Task: estimate the r²SCAN+D3 result for Mn4Nb2O9 [P-3c1] (remark: D3 may have made this false; in its own antiferromagnetic order).
Answer: magnetization M 0.00 μ_B/atom

Task: estimate the r²SCAN+rVV10 result for barium manganese arsenide [I4/mmm] (remark: in its own antiferromagnetic order).
Answer: magnetization M 0.00 μ_B/atom

Q: What does vdW-DF2 give for hexagonal ReB2 [P63/mmc]?
A: The cell volume per atom is 9.6 A^3/atom.
As measured, it has a volume of 9.08 Å³/atom (diffraction).

Q: What does PBE0 give for XA-type Fe2CoSi?
A: The length of lattice vector a is 5.712 angstrom.
In the lab, it shows a = 5.64 Å (polycrystal, 295 K, powder X-ray diffraction).

Task: estimate the SCAN result for Pb7O4(BO3)Br3 [C2/c].
Answer: length of lattice vector a 16.336 angstrom, unit-cell edge length b 8.936 angstrom, unit-cell edge length c 21.400 angstrom and β 97.62 deg

Task: estimate the PBEsol result for chromic sulphate [R-3].
Answer: length of lattice vector a 8.131 angstrom and unit-cell edge length c 22.041 angstrom
Measurements on it find a = 8.124, c = 21.944 Å (diffraction).

Task: estimate the revPBE result for CaMg2 [P63/mmc].
Answer: E_f -0.12 eV/atom
In the lab, it shows a formation enthalpy of -0.13443 eV/atom (298 K).

Q: What does vdW-DF2 give for DyAs [Fm-3m]?
A: The E_f is -1.51 eV/atom.
Experiment gives DyAs (Fm-3m) a formation enthalpy of -78.1 kcal/mol, or -1.69 eV/atom (NaCl structure).

Task: estimate the LDA result for chromium germanium carbide MAX phase.
Answer: isotropic shear modulus 95.6 GPa, polycrystalline Young's modulus E 253 GPa, aggregate Poisson's ratio 0.321, C11 352 GPa, C12 174 GPa and C13 168 GPa
Experiment gives Cr2GeC (P63/mmc) a shear modulus of 80 GPa (211 MAX phase), a Young's modulus of 208 GPa (211 MAX phase) and a Poisson's ratio of 0.29 (211 MAX phase).

Q: What does BLYP give for Ba2BiInS5 [Cmc2_1]?
A: The cell volume per atom is 30.1 A^3/atom.
When it is measured, the volume is 27.36 Å³/atom (293 K, diffraction).

Q: What does HSE06 give for niobium(V) bromide [P-1] (lattice parameters and atomic positions from r2SCAN+rVV10)?
A: The theoretical E_g^dir is 2.50 eV.

Task: estimate the SCAN result for Ba4Au3Ge20 [Pm-3n].
Answer: E_f -0.43 eV/atom

Q: What does r²SCANh give for CsCl-type ScAu?
A: The cell volume per atom is 19.3 A^3/atom.
When it is measured, the volume is 19.14 Å³/atom (diffraction).

Task: estimate the PBE result for α-NbO2 [I41/a].
Answer: total (electronic + ionic) dielectric constant 40.0
In the lab, NbO2 (I41/a) shows a static permittivity of 17.5 (low-temperature tetragonal, along c, 298 K, IR reflectance oscillator fit).

Task: estimate the r2SCAN result for CsCl-type thallium monobromide [Pm-3m].
Answer: highest phonon frequency as q → 0 including the nonanalytic term 109 cm^-1 and ω_LO(q → 0) 109 cm^-1
As measured, it has a zone-centre LO phonon of 101 cm⁻¹ (infrared reflectivity oscillator fit).

Task: estimate the OFR2 result for B1 sodium fluoride.
Answer: length of lattice vector a 4.592 angstrom
Experimentally, it has a = 4.634 Å (300 K, synchrotron powder XRD).

Q: What does r²SCAN+rVV10 give for AlB2-type hafnium diboride [P6/mmm]?
A: The isotropic shear modulus is 256 GPa, the polycrystalline Young's modulus E is 578 GPa, the aggregate Poisson's ratio is 0.130, the C11 is 627 GPa, the C12 is 64.4 GPa and the C13 is 126 GPa.
In experiments on HfB2 (P6/mmm), the shear modulus is 236 GPa (hexagonal, average shear modulus), the Young's modulus is 500 GPa (polycrystal) and the Poisson's ratio is 0.12 (298 K).

Task: estimate the G0W0@r²SCAN, plus r²SCAN's shift by spin-orbit coupling result for olivine-type cadmium orthogermanate [Pnma] (single point on the r2SCAN geometry).
Answer: theoretical E_g^dir 3.25 eV

Task: estimate the r2SCAN result for Rb2CuVS4 [Fddd].
Answer: E_f -1.22 eV/atom

Q: What does PBE+D3 give for bismuth tellurium chloride [P6_3mc]?
A: The E_f is -0.64 eV/atom.
In the lab, BiTeCl (P63mc) shows a formation enthalpy of -165 kJ/mol, or -0.571 eV per atom (give or take 0.023, at 298 K, from vapour pressures).

Task: estimate the r²SCAN+rVV10 result for zinc blende ZnS [F-43m].
Answer: atomisation energy per atom 3.35 eV/atom
Experiment gives it a cohesive energy of 609 kJ/mol, or 3.16 eV per atom (zinc blende).

Task: estimate the HSEsol result for CoNb2O6 [Pbcn] (remark: of the electrons alone, at long wavelengths).
Answer: n 2.24 and birefringence 0.116

Task: estimate the r²SCANh result for ferberite (FeWO4) [P2/c] (on the r2SCAN+U structure).
Answer: theoretical bandgap 1.53 eV

Q: What does PBE give for fcc platinum?
A: The cell volume per atom is 15.6 A^3/atom.
In experiments on Pt (Fm-3m), the volume is 15.09 Å³/atom (diffraction).

Task: estimate the r2SCAN result for PdPb2 [I4/mcm].
Answer: E_f -0.22 eV/atom

Task: estimate the revTPSS result for farringtonite Mg3(PO4)2 [P21/c].
Answer: cell volume per atom 12.4 A^3/atom
Measurements on Mg3(PO4)2 (P21/c) find a volume of 12.24 Å³/atom (296 K, diffraction).

Q: What does LC-ωPBE give for chalcopyrite zinc germanium diarsenide [I-42d] (single point on the r2SCAN geometry)?
A: The theoretical bandgap is 5.23 eV.
When it is measured, the band gap is 1.15 eV.

Task: estimate the PBEsol result for RbY(TeO3)2 [Pnma].
Answer: length of lattice vector a 13.558 angstrom, unit-cell edge length b 6.058 angstrom and unit-cell edge length c 8.655 angstrom
In experiments on it, a = 13.728, b = 6.041, c = 8.632 Å (298 K, diffraction, on the paper's own axes).

Q: What does B3LYP give for EuCd2P2 [P-3m1]?
A: The theoretical bandgap is 1.07 eV.
Experiment gives EuCd2P2 (P-3m1) a band gap of 1.23 eV (4 K, infrared transmission edge).

Q: What does RPBE give for ε-iron monosilicide?
A: The length of lattice vector a is 4.475 angstrom.
Measurements on FeSi (P213) find a = 4.49 Å (cubic).

Task: estimate the r2SCAN result for HfGeO4 [I41/a].
Answer: C33 341 GPa, C44 84.1 GPa and C66 114 GPa

Q: What does r²SCAN+rVV10 give for seligmannite (PbCuAsS3)?
A: The E_f is -0.40 eV/atom.